DFT results

When copper vanadium selenide [No. 31] is calculated with r2SCAN, the low-frequency dielectric constant is 11.5. We ran r²SCAN+rVV10 on Rb2Bi2Cl5F3 [No. 38] and found that its low-frequency dielectric constant is 20.0. When vanadyl phosphate [No. 62] is calculated with r2SCAN, the low-frequency dielectric constant is 9.3. We ran r2SCAN on Rb4Ta3SbO12 [R3m] and found that its low-frequency dielectric constant is 68.7. Experimentally, Sr2LuSbO6 (cubic) has a static permittivity of 11.3 (at 1 MHz). When Sr2LuSbO6 [No. 148] is calculated with r2SCAN, the low-frequency dielectric constant is 22.1. When NaNbBr3Cl5 [No. 1] is calculated with r²SCAN+rVV10, the low-frequency dielectric constant is 13.3. When ordered Na0.5Li0.5O [No. 194] is calculated with r2SCAN, the low-frequency dielectric constant is 5.8. Experimentally, Li2MoO4 (R-3) has a static permittivity of 5.61 (ceramic, microwave, cold sintered, 95.7% dense). We ran r²SCAN+rVV10 on lithium molybdate [No. 15] and found that its low-frequency dielectric constant is 13.2. As measured, CaSnSiO5 (C2/c) has a static permittivity of 11.4 (polycrystal, microwave dielectric measurement). When malayaite (CaSnSiO5) is calculated with r2SCAN, the low-frequency dielectric constant is 18.2. We ran r2SCAN on tetragonal thallium perrhenate and found that its low-frequency dielectric constant is 10.1. When sodium tetrafluoroaluminate [No. 14] is calculated with r2SCAN, the low-frequency dielectric constant is 6.5. When KGe3NbO9 [No. 188] is calculated with r2SCAN, the low-frequency dielectric constant is 10.5. When LiAlS2 [I-42d] is calculated with r2SCAN, the low-frequency dielectric constant is 6.4. When RaBaI2F2 [No. 99] is calculated with r2SCAN, the low-frequency dielectric constant is 9.2. We ran r2SCAN on CsCeCuS3 [No. 63] and found that its low-frequency dielectric constant is 12.8. When BaIn2Te4 [No. 66] is calculated with r²SCAN+rVV10, the low-frequency dielectric constant is 11.3. When PtGeS [No. 29] is calculated with r2SCAN, the low-frequency dielectric constant is 20.8. We ran r2SCAN on Y2SiO4(CO3) [No. 2] and found that its low-frequency dielectric constant is 10.9. When K2NbO3(OH) [No. 4] is calculated with r2SCAN, the low-frequency dielectric constant is 71.2. When CsBiS2 [R-3m] is calculated with r²SCAN+rVV10, the low-frequency dielectric constant is 43.8. When strontium tetrafluoroborate [No. 87] is calculated with r²SCAN+rVV10, the low-frequency dielectric constant is 3.6. When LiTa(BO3)2 [R-3] is calculated with HSE06, the low-frequency dielectric constant is 29.3. When hexagonal barium iodide is calculated with r2SCAN, the low-frequency dielectric constant is 13.5. In experiments on CuGaS2 (I-42d), the static permittivity is 7.6. We ran r2SCAN on chalcopyrite copper gallium sulfide [No. 122] and found that its low-frequency dielectric constant is 9.8. We ran r2SCAN on KLiHfTe3 [Pnma] and found that its low-frequency dielectric constant is 18.6. We ran r2SCAN on Na3LuF6 [P21/c] and found that its low-frequency dielectric constant is 7.0. When GeAsSe [No. 52] is calculated with r²SCAN+rVV10, the low-frequency dielectric constant is 10.8. When TlAgZrTe3 [No. 36] is calculated with r2SCAN, the low-frequency dielectric constant is 38.5. We ran r²SCAN+rVV10 on Be(BF4)F [Cc] and found that its low-frequency dielectric constant is 3.6. When caesium phosphate [No. 59] is calculated with r2SCAN, the low-frequency dielectric constant is 9.1. When Ba3Ga3Ge2TaO14 [No. 150] is calculated with r2SCAN, the low-frequency dielectric constant is 12.0. We ran r²SCAN+rVV10 on CsAuSe2 [No. 15] and found that its low-frequency dielectric constant is 7.7.